Simulation summary

RbCa2Nb3O10 in #123
functional: r2SCAN meta-GGA
volume: 14.4 Å³/atom
observed: volume = 13.88 Å³/atom (298 K, diffraction)

AcOsSi3 in I4mm
functional: r2SCAN meta-GGA
volume: 19.2 Å³/atom

Ca2Pt2Cd in #71
functional: r2SCAN meta-GGA
volume: 22.3 Å³/atom

HfZrO2Se2 in P4mm
functional: r2SCAN meta-GGA
volume: 17.6 Å³/atom

Zr2Se3S3 in #6
functional: r²SCAN+rVV10
volume: 22.9 Å³/atom

Y2MgRuCl in #129
functional: r²SCAN+rVV10
volume: 22.8 Å³/atom

KPdSb in #63
functional: r2SCAN meta-GGA
volume: 26.4 Å³/atom

Hg2Ta3S6 in #38
functional: r²SCAN+rVV10
volume: 23.0 Å³/atom

CrP2 in #12
functional: r2SCAN meta-GGA
volume: 12.5 Å³/atom

(NO2)NO2Cl2F4 in P1
functional: PBE+D3
volume: 17.8 Å³/atom

CuZrTaSe5 in #36
functional: r²SCAN+rVV10
volume: 23.9 Å³/atom

Zn2SiO4-II
functional: r2SCAN meta-GGA
volume: 11.3 Å³/atom
observed: Zn2SiO4 (R-3): volume = 12.52 Å³/atom (diffraction)

LiPtAl2 in #225
functional: r2SCAN meta-GGA
volume: 13.8 Å³/atom
observed: volume = 13.44 Å³/atom (diffraction)

HgIn2Ga in R-3m
functional: r2SCAN meta-GGA
volume: 24.2 Å³/atom

LaIBr2 in #59
functional: r²SCAN+rVV10
volume: 37.1 Å³/atom

BaAcTe2 in #194
functional: DFT (PBEsol)
volume: 38.4 Å³/atom

NaAu2Sb in #225
functional: r2SCAN meta-GGA
volume: 20.3 Å³/atom

K3(PF6)2I in #167
functional: r²SCAN+rVV10
volume: 16.4 Å³/atom

AgCd2NbF6 in #148
functional: vdW-DF3-opt2
volume: 15.6 Å³/atom

TaRuRh2 in #123
functional: r2SCAN meta-GGA
volume: 14.4 Å³/atom

Cd(NO3)Br in Pc
functional: r²SCAN+rVV10
volume: 16.7 Å³/atom

TiSF in #59
functional: rev-vdW-DF2
volume: 16.1 Å³/atom

Na2SiTe4 in P-1
functional: r²SCAN+rVV10
volume: 34.3 Å³/atom

SnI2Cl6 in #87
functional: rev-vdW-DF2
volume: 32.3 Å³/atom